First-principles data

## C10H13N2O7Re in P-1
r²SCAN+rVV10 results
calculated least direct gap: 3.96 eV
calculated band gap with spin-orbit coupling: 3.82 eV

## LaSe2F in Cm
HSE06 results
calculated least direct gap: 1.10 eV
calculated band gap with spin-orbit coupling: 0.87 eV

## BiCmBr₆ in C2
HSE06 results
calculated least direct gap: 4.41 eV
calculated band gap with spin-orbit coupling: 3.58 eV

## RbCr2Cl6 in P-31m
HSE06 results
calculated least direct gap: 0.58 eV

## C₉H₆N₂OS₂ in P1̄
HSE06 results
calculated least direct gap: 2.63 eV
calculated band gap with spin-orbit coupling: 2.55 eV

## Cu₂MgMn₄O₂₄P₆ in P1
HSE06 results
calculated least direct gap: 2.94 eV

## Ba₄O₁₅PtSm₄Zn₃ in P6₃mc
HSE06 results
remark: 4f levels left out
calculated least direct gap: 4.32 eV
calculated band gap with spin-orbit coupling: 4.13 eV
calculated least direct gap with spin-orbit coupling: 4.17 eV

## Ho(IO3)3 in P21/c
HSE06 results
remark: 4f levels left out
calculated least direct gap: 5.11 eV
calculated band gap with spin-orbit coupling: 5.00 eV
calculated least direct gap with spin-orbit coupling: 5.01 eV

## Sc2H4S in R-3m
HSE06 results
calculated least direct gap: 0.39 eV
calculated band gap with spin-orbit coupling: 0.25 eV
calculated least direct gap with spin-orbit coupling: 0.38 eV

## F₅H₂Hg in P1
HSE06 results
calculated least direct gap: 2.33 eV
calculated band gap with spin-orbit coupling: 2.20 eV

## NaNbN2 in R-3m
GW (G₀W₀@r²SCAN) results
calculated least direct gap: 2.07 eV
quasiparticle weight at valence top: 0.74
quasiparticle weight at conduction bottom: 0.76
calculated band gap with spin-orbit coupling: 1.78 eV
calculated least direct gap with spin-orbit coupling: 2.05 eV

## Ba₄CuInS₆ in P2₁/c
r²SCAN+rVV10 results
calculated least direct gap: 1.66 eV

## Br₈Li₂PuSr in P1̄
HSE06 results
calculated least direct gap: 1.95 eV

## CeCsS₄Ti in P2₁/m
HSE06 results
calculated least direct gap: 3.19 eV

## As₂SnZn in P4̄m2
HSE06 results
calculated least direct gap: 0.53 eV
calculated band gap with spin-orbit coupling: 0.41 eV
calculated least direct gap with spin-orbit coupling: 0.41 eV
experiment: As2SnZn (I-42d): band gap = 0.7 eV (polycrystal, thermal gap from Arrhenius slope of high-temperature conductivity); As2SnZn (chalcopyrite, I-42d): band gap = 0.73 eV (at Γ)

## BiO₃RbZn in P2₁/m
HSE06 results
calculated least direct gap: 3.52 eV
calculated band gap with spin-orbit coupling: 3.14 eV
calculated least direct gap with spin-orbit coupling: 3.28 eV